{"formula": "B19 TiAu", "sg": "Pmma", "case": "-3% biaxial strain in the (100) plane", "xc": "r2SCAN", "DOS within ~0.2 eV of EF [states/eV per atom]": 0.718, "mean Fermi speed [10⁵ m/s]": 3.728, "spin polarization around the Fermi energy [%]": 23.64, "largest on-site spin moment [μ_B]": 0.935, "strain-induced change in total energy [meV per atom]": 29.70, "avg. in-plane stress (+ = tension) [GPa]": -10.14, "expt.": "unstrained TiAu (orthorhombic Pmma): ordered moment = 0.15 μB (for Ti, neutron diffraction)"}
{"formula": "orthorhombic Ba2Au4ZnGaIn2", "sg": "C222", "xc": "PBEsol+SOC", "DOS within ~0.2 eV of EF [states/eV per atom]": 0.545}
{"formula": "hexagonal ZrN (zirconium mononitride)", "sg": "P-62m", "case": "using the ZrO cell parameters", "xc": "PBEsol", "DOS within ~0.2 eV of EF [states/eV per atom]": 0.590, "intraband plasma frequency ωp (isotropic average) [eV]": 3.369, "ωp (basal plane) [eV]": 2.757, "ωp ∥ c [eV]": 4.341, "ρ × λ (directional average) [10⁻¹⁶ Ω m²]": 13.36, "resistivity–mean free path product in the basal plane [10⁻¹⁶ Ω m²]": 18.75, "expt.": "ZrN (Fm-3m): plasma energy = 7.66 eV (film, 295 K, Drude-Lorentz fit to published optical spectra), plasma energy = 8.07 eV (film, 295 K, Drude-Lorentz fit to published optical spectra)"}
{"formula": "rhombohedral Hf2CTe", "sg": "R-3m", "xc": "r2SCAN-L", "DOS within ~0.2 eV of EF [states/eV per atom]": 0.324, "mean Fermi speed [10⁵ m/s]": 3.593}
{"formula": "InAuSb2", "sg": "P3m1", "case": "on the lattice of InGaSb2", "xc": "r2SCAN+D4", "DOS within ~0.2 eV of EF [states/eV per atom]": 0.820, "mean Fermi speed [10⁵ m/s]": 4.582}
{"formula": "trigonal GeV2S4Se2", "sg": "P-3m1", "xc": "rVV10+SOC", "DOS within ~0.2 eV of EF [states/eV per atom]": 0.351, "largest on-site spin moment [μ_B]": 1.005, "largest magnitude of the atomic orbital moment μL [μ_B]": 0.009}
{"formula": "SrTiPt2Ga", "sg": "I-4m2", "xc": "WC", "DOS within ~0.2 eV of EF [states/eV per atom]": 1.020}
{"formula": "YZrLi2", "sg": "Fm-3m", "xc": "r2SCAN", "DOS within ~0.2 eV of EF [states/eV per atom]": 1.259, "mean Fermi speed [10⁵ m/s]": 2.451, "intraband plasma frequency ωp (isotropic average) [eV]": 3.350, "ρ × λ (directional average) [10⁻¹⁶ Ω m²]": 13.51}
{"formula": "tetragonal AgCuAl2", "sg": "I-4m2", "case": "using the AgCuZn2 cell parameters", "xc": "SCAN", "DOS within ~0.2 eV of EF [states/eV per atom]": 0.336, "mean Fermi speed [10⁵ m/s]": 9.276}
{"formula": "rhombohedral Ta2WB6", "sg": "R-3m", "xc": "rSCAN", "DOS within ~0.2 eV of EF [states/eV per atom]": 0.361}
{"formula": "CdB", "sg": "R-3m", "case": "on the lattice of MgB", "xc": "HSE06", "DOS within ~0.2 eV of EF [states/eV per atom]": 0.171, "mean Fermi speed [10⁵ m/s]": 11.75}
{"formula": "tetragonal MgSc2Hf", "sg": "P4/mmm", "xc": "SCAN", "DOS within ~0.2 eV of EF [states/eV per atom]": 0.964, "mean Fermi speed [10⁵ m/s]": 2.393}
{"formula": "orthorhombic ordered Mo0.25W0.75", "sg": "Immm", "case": "using the TaW3 cell parameters", "xc": "HSE06", "DOS within ~0.2 eV of EF [states/eV per atom]": 0.345, "mean Fermi speed [10⁵ m/s]": 8.318}
{"formula": "Hf2NbAu", "sg": "P4/mmm", "xc": "LDA", "DOS within ~0.2 eV of EF [states/eV per atom]": 0.940, "mean Fermi speed [10⁵ m/s]": 4.130}
{"formula": "cubic Y3Al", "sg": "Pm-3m", "xc": "r2SCAN", "DOS within ~0.2 eV of EF [states/eV per atom]": 1.173, "mean Fermi speed [10⁵ m/s]": 3.146, "VRH shear modulus G [GPa]": 34.20, "E_VRH [GPa]": 83.81, "c11 [GPa]": 86.33, "c12 [GPa]": 33.10}
{"formula": "ThCr2Si2-type LaCo2P2", "case": "6 GPa", "xc": "r2SCAN+SOC", "DOS within ~0.2 eV of EF [states/eV per atom]": 0.558, "largest on-site spin moment [μ_B]": 0.665, "largest magnitude of the atomic orbital moment μL [μ_B]": 0.014, "expt.": "LaCo2P2 (I4/mmm) at ambient pressure: ordered moment = 0.46 μB (single crystal, for Co, 2 K, spontaneous magnetisation per Co)"}